Compound & Symmetry & Case & experimental value & Method & Computed E_gap [eV] \\
\hline
PtTeSe4 & P-1 & sheet, 1 ML & - & HSE06+D3(BJ) & 1.15 \\
In4GaAs5 & I-4 & (100) face, d_slab = 14.2 Å & In0.8Ga0.2As (alloy, zinc blende, F-43m): band gap 0.52 eV (film, 300 K, photoluminescence) & HSEsol & 1.30 \\